Calculated properties

DFT (PBEsol) gives Cd₅HgS₃TeSe₂ (Cm) (biaxial ε∥ = -1.6%, (001) plane) a volume per atom of 27.1 Å3/atom.
PET-OMAD-S (machine-learned potential) gives SrMoO3 (Imma) (-0.8% biaxial strain in the (001) plane) a volume per atom of 12.3 Å3/atom.
r2SCAN meta-GGA gives rock-salt CdO (biaxial ε∥ = +0.8%, (001) plane) a volume per atom of 13.3 Å3/atom. As measured, unstrained CdO (Fm-3m) has a volume of 12.94 Å³/atom (diffraction).
DFT (PBEsol) predicts that NpN2 (Fm-3m) has a volume per atom of 11.5 Å3/atom. In the lab, NpN2 (Fm-3m) shows a volume of 12.57 Å³/atom (298 K, diffraction).